As measured, unstrained GaBO3 (R-3c) has a volume of 8.53 Å³/atom (100 K, diffraction).
Task: estimate the PBEsol result for calcite-type GaBO₃ (-0.5% [11̄00] uniaxial strain).
Answer: volume 8.6 Å³/atom

Q: What does PBEsol give for GeBiSbS₄ (space group I4̄m2)?
A: The volume is 23.1 Å³/atom.